At the GFN1-xTB (tight binding) level, ordered Sn₀.₃₇₅Ge₀.₂₅Si₀.₃₇₅ (P3m1, trigonal) (at p = 2 GPa) (remark: without LO-TO splitting) shows a highest zone-center phonon frequency of 382 cm-1.
According to MACE-MPA-0 (machine-learned potential), sodium lithium arsenide (NaLi₂As) (R3m, rhombohedral) (remark: without LO-TO splitting) has a highest zone-center phonon frequency of 421 cm-1.
At the PET-OMat-S (machine-learned potential) level, CrB-type YGe (uniaxially strained by -1.2% along [100]) (remark: without LO-TO splitting) shows a highest zone-center phonon frequency of 206 cm-1.
According to DFT-r2SCAN, ordered In₀.₅Al₀.₅N (Pmm2, orthorhombic) (remark: without LO-TO splitting) has a highest zone-center phonon frequency of 759 cm-1.
At the DFT-PBEsol level, the Ti-Nb-W-Al compound TiNbWAl (P4mm, tetragonal) (at p = 2.5 GPa) (remark: without LO-TO splitting) shows a highest zone-center phonon frequency of 318 cm-1.
At the rVV10 level, PtSeTe (C2/m, monoclinic) (+0.75% shear deformation between [010] and [001]) (remark: without LO-TO splitting) shows a highest zone-center phonon frequency of 193 cm-1.
According to SevenNet-0 (machine-learned potential), PbO₂ (lead dioxide) (C2/m, monoclinic) (remark: without LO-TO splitting) has a highest zone-center phonon frequency of 573 cm-1. In experiments on PbO2 (P42/mnm), the highest zone-centre phonon is 653 cm⁻¹ (Raman).
According to DFT-r2SCAN, palladium niobium oxide (Pd₃Nb₂O₈) (P-1, triclinic) (lattice fixed to that of Cu₃Nb₂O₈) (remark: without LO-TO splitting) has a highest zone-center phonon frequency of 828 cm-1.